When Rb2NaScBr6 [I4/m] is calculated with r²SCAN + SOC, the r2SCAN gap with the coupling is 3.57 eV. When TiMn3Pt12 [P4/mmm] is calculated with DFT-r2SCAN, the calculated band gap with spin-orbit coupling is 0.00 eV. We ran DFT-r2SCAN on tetragonal PtSi [I4/mcm] and found that its formation energy is -0.60 eV/atom. In experiments on PtSi (Pnma), the formation enthalpy is -120 kJ/mol (298.15 K). We ran r²SCAN+U on monoclinic Pd$_3$CuAg$_3$O$_8$ [C2/m] and found that its mean Bader basin volume (Ag) is 22.4 Å³, its mean Bader basin volume (Cu) is 9.2 Å³, its mean Bader basin volume (Pd) is 11.5 Å³ and its mean Bader basin volume (O) is 11.8 Å³.